First-principles data

Q: What does LDA give for NbTaO5 (No. 10)?
A: The electron band mass is 1.37 m₀.

Q: What does PBE+D3(BJ) give for HfSSe (P3m1) (-0.5% biaxial strain in the (0001) plane)?
A: The lowest zone-center optical phonon frequency (negative if imaginary) is 108.1 cm^-1.

Q: What does PBEsol give for caesium copper trichloride (No. 20) (ε_biax = -1% in the (001) plane)?
A: The calculated bandgap energy is 0.3 eV.
Measurements on CsCuCl3 (hexagonal, P6122) find an optical gap of 2.2 eV (film, 298 K, direct, UV-Vis Tauc plot).

Q: What does PBE give for InSc2BN4 (No. 65)?
A: The lowest zone-center optical phonon frequency (negative if imaginary) is -628.7 cm^-1.

Task: estimate the r2SCAN result for Ga3As2Sb (No. 156).
Answer: volume 25 Å^3/atom

Task: estimate the PET-OMat-S (machine-learned potential) result for InBPSb (No. 160).
Answer: volume 22 Å^3/atom

Task: estimate the r²SCAN+rVV10 result for GaZnScO4 (No. 160) (at the lattice parameters of ScZnAlO4).
Answer: calculated bandgap energy 3.0 eV

Task: estimate the r2SCAN result for Si2CGe (P3m1) (-2.4% uniaxial strain along [0001]).
Answer: density of states N(E) averaged over approximately EF ± 0.2 eV 0.167 states/eV per atom, mean Fermi velocity ⟨vF⟩ 4.277 10⁵ m/s, strain-induced change in total energy 8.704 meV/atom and stress along the uniaxial loading direction (positive for tension) -7.788 GPa

Q: What does PET-OMAD-S (machine-learned potential) give for Cd4SSe2Te (No. 156) (ε_biax = -1% in the (0001) plane)?
A: The lowest zone-center optical phonon frequency (negative if imaginary) is 18.88 cm^-1.

Task: estimate the MACE-MPA-0 (machine-learned potential) result for cristobalite-like boron orthophosphate (under uniaxial strain of +1% in the [100] direction).
Answer: volume 11 Å^3/atom
As measured, unstrained BPO4 (I-4) has a volume of 10.38 Å³/atom (diffraction).

Task: estimate the r2SCAN result for ReMoO6 (P4/nmm) (-4.5% biaxial strain in the (001) plane, other dimensions held).
Answer: density of states N(E) averaged over approximately EF ± 0.4 eV 0.168 states/eV per atom and average in-plane stress (σxx + σyy)/2 (tensile > 0) -29.20 GPa

Q: What does r2SCAN give for La2Co3 (Cmce) (+3% uniaxial strain along [100], other dimensions held)?
A: The net spin moment is 0.7 μB per atom.

Q: What does MS2 give for B1 zirconium(III) nitride?
A: The volume is 12 Å^3/atom.
In the lab, it shows a volume of 11.99 Å³/atom (diffraction).

Q: What does PBE0@PBE give for a two-dimensional crystal of ZnGeCl6 (at the lattice parameters of ZnGeBr6)?
A: The calculated bandgap energy is 4.4 eV.

Q: What does r2SCAN give for silicon(IV) oxide (No. 20) (under uniaxial strain of +2% in the [001] direction)?
A: The longest O–neighbour distance in the first coordination sphere is 1.613 angstrom and the strain averaged over the two transverse directions is 0.071 %.

Q: What does HSE06@PBE give for Cs4SnS4 (P-43m) (+1.5% uniaxial strain along [110])?
A: The calculated minimum direct band gap is 3.183 eV.